* tetragonal Hf2GeO6 [I4/mmm, tetragonal], pressure: 8 GPa: PBEsol volume 10 Å³/atom
* trigonal ordered ZnS0.5Se0.5 [P3m1, trigonal], (0001) plane strained biaxially by -3.6%: Stillinger-Weber (force field) volume 21 Å³/atom
* delta-NbNi3, (001) plane strained biaxially by +1.5%: PBEsol volume 12 Å³/atom; vs experimental value: unstrained NbNi3 (Pmmn): volume = 12.32 Å³/atom (diffraction)
* rock-salt ZnTe [Fm-3m]: r2SCAN volume 24 Å³/atom; vs experimental value: ZnTe (F-43m): volume = 28.22 Å³/atom (diffraction)
* Sr2CoWO6 [I4/m]: LDA volume 12 Å³/atom; vs experimental value: Sr2CoWO6 (P21/c): volume = 12.39 Å³/atom (diffraction)
* orthorhombic B4NAs3 [Pmm2, orthorhombic]: PBEsol volume 12 Å³/atom
* Mg2CdZn5O8 [R3m], +0.75% biaxial strain in the (0001) plane: PBE volume 13 Å³/atom
* monoclinic SnReSe2Te2 [Pm, monoclinic]: rev-vdW-DF2 volume 26 Å³/atom
* CrPtO2 [C2/m], +1% biaxial strain in the (010) plane: PBEsol volume 11 Å³/atom
* tetragonal Na4CdTl3 [P-4m2, tetragonal]: PET-OMAD-S (machine-learned potential) volume 25 Å³/atom
* orthorhombic Hf2ZrTiN4 [Cmmm, orthorhombic]: PET-OMAD-S (machine-learned potential) volume 11 Å³/atom
* triclinic Hf2SnSiO8 [P-1, triclinic]: PBEsol volume 11 Å³/atom
* orthorhombic CoFeB2 [Amm2, orthorhombic]: SevenNet-l3i5 (machine-learned potential) volume 8 Å³/atom
* chalcopyrite CuInS2 [I-42d, tetragonal], -0.75% uniaxial strain parallel to [110]: CHGNet 0.3.0 (machine-learned potential) volume 22 Å³/atom; vs experimental value: unstrained CuInS2 (I-42d): volume = 21.20 Å³/atom (diffraction)
* trigonal Al2Cu [P-3m1, trigonal], (0001) plane strained biaxially by -1.2%: CHGNet 0.3.0 (machine-learned potential) volume 15 Å³/atom; vs experimental value: unstrained Al2Cu (I4/mcm): volume = 14.96 Å³/atom (diffraction)
* CaCuO2 [P4/mmm], +2.4% biaxial strain in the (001) plane: PBE volume 13 Å³/atom
* tetragonal Ba2BiTaO6 [P4/mmm, tetragonal]: LDA volume 15 Å³/atom
* AgInPCl [P-6m2], at 6 GPa: SCAN volume 23 Å³/atom
* rhombohedral SnBi2Te4 [R-3m, rhombohedral]: LDA volume 33 Å³/atom
* cubic K2Te [Fm-3m, cubic]: r²SCAN+D3(BJ) volume 44 Å³/atom; vs experimental value: volume = 45.15 Å³/atom (diffraction)
* rhombohedral MgSiN2 [R3m, rhombohedral]: MACE-MPA-0 (machine-learned potential) volume 11 Å³/atom
* orthorhombic Pb2ZrTiO6 [Amm2, orthorhombic], (001) plane strained biaxially by +0.75%: PBEsol volume 14 Å³/atom
* orthorhombic Cs2TeSe2 [Cmc21, orthorhombic], -0.8% uniaxial strain parallel to [010]: PET-OMAD-S (machine-learned potential) volume 36 Å³/atom
* Ge5C3 [Pm], at 3 GPa: r2SCAN volume 14 Å³/atom